Simulation summary

* rutile hafnium oxide, (0 0 1) face, 8.0 Å thick film: HSE06@PBE computed bandgap 4.77 eV; vs experimental value: bulk HfO2 (monoclinic, P21/c): band gap = 5.7 eV
* BiInSe3 (R3m): PBE0@PBE computed bandgap 1.33 eV; vs experimental value: BiInSe3 (alloy, R-3m): band gap = 0.85 eV (film, optical)
* InLiO (P4/mmm), (1 1 0) face, 10.4 Å thick film: LDA computed bandgap 0.00 eV
* CdNiTiTe4 (R3m): PBE+D2 computed bandgap 0.00 eV
* CrS2 (I-42d), (110) surface, 5.4 Å film: GGA-PBE (remark: doubtful: the gap is so narrow that the bands may be crossed or inverted) computed bandgap 0.03 eV
* SnSi2Ge3 (Imm2), (0 1 0) face, 18.2 Å slab, dangling bonds saturated with H: PBE0@PBE computed bandgap 1.75 eV
* Al4As3PO16 (I-4): GGA-PBE computed bandgap 4.33 eV
* hcp Co (P63/mmc), (0001) surface, 11.9 Å film: GGA-PBE computed bandgap 0.00 eV; vs experimental value: bulk Co (P63/mmc): band gap = 0 eV (a metal, no gap)
* CuPt-ordered Ga2PAs (R3m): HSE06@PBE computed bandgap 1.47 eV; vs experimental value: Ga2PAs (alloy, F-43m): band gap = 2.0 eV (300 K)
* AlGa2P3O12 (C2): HSE06@PBE computed bandgap 6.55 eV
* ScGa2Al3N6 (Cm): PBE0 computed bandgap 5.11 eV
* Ga3Ge2 (R-3m), (10-11) face, 7.9 Å thick film: GGA-PBE computed bandgap 0.00 eV
* lithium calcium germanate (I-42m): GGA-PBEsol computed bandgap 4.21 eV
* tantalum carbide, (001)-oriented film, t ≈ 11 Å, outermost Ta atoms replaced with Ti: GGA-PBE computed bandgap 0.00 eV
* PbGe3STe2Se (Pm): HSE06@PBE computed bandgap 0.54 eV
* Nb2CN (R-3m), (11-20) face, 6.3 Å thick film: GGA-PBEsol computed bandgap 0.00 eV
* hexagonal cadmium selenide, (10-10) face, 14.9 Å thick film: HSE06@PBE computed bandgap 1.82 eV; vs experimental value: bulk CdSe (P63mc): band gap = 1.7 eV (bulk)
* TaWMoP3 (Pm): LDA computed bandgap 0.00 eV
* H4MgCdO4 (C2/m), ultrathin sheet, 1L: HSE06@PBE computed bandgap 4.17 eV
* WSSe (Pm), ultrathin sheet, 1L: PBE0@PBE computed bandgap 3.02 eV; vs experimental value: WSSe (P3m1): optical gap = 1.89 eV (film, 1 layer, 4 K, reflectance contrast and photoluminescence)
* Li4AlTaO6 (Amm2), (0 1 0) face, 5.2 Å thick film: PBE0@PBE computed bandgap 5.89 eV
* KYS2 (R-3m), (11-20) face, 8.1 Å thick film: HSE computed bandgap 3.50 eV; vs experimental value: KYS2 (R-3m): band gap = 4.01 eV (doped, band edge in photoluminescence excitation)
* hafnium silicate (Cmmm), (0 1 0) face, 13.0 Å thick film: GGA-PBEsol computed bandgap 1.61 eV; vs experimental value: bulk HfSiO4 (amorphous): band gap = 6.0 eV
* Nb2AsP (Imm2), (0 1 0) face, 3.4 Å thick film: RPBE (remark: doubtful: the gap is so narrow that the bands may be crossed or inverted) computed bandgap 0.05 eV
* wurtzite AlP (P63mc), (10-10) surface, 13.4 Å film: r²SCAN computed bandgap 2.09 eV; vs experimental value: bulk AlP (zincblende, F-43m): band gap = 2.42 eV (300 K, indirect)
* MgZnSiGeO6 (R3): HSEsol computed bandgap 5.17 eV
* ScInGa2Al4O12 (P1): HSE computed bandgap 5.15 eV
* LiFeI4 (C2/m), sheet, 2 layers: vdW-DF2 computed bandgap 0.00 eV
* MgCd2O3 (P3m1), (11-20) face, 8.7 Å thick film: HSE computed bandgap 2.14 eV
* GeSi2 (P3m1): HSEsol computed bandgap 1.04 eV
* rhombohedral antimony (R-3m): GGA-PBEsol computed bandgap 0.00 eV; vs experimental value: Sb (amorphous): band gap = 0.1 eV
* In2GaPAs2 (Imm2), (1 0 0) face, 4.2 Å thick film: GGA-PBE computed bandgap 1.61 eV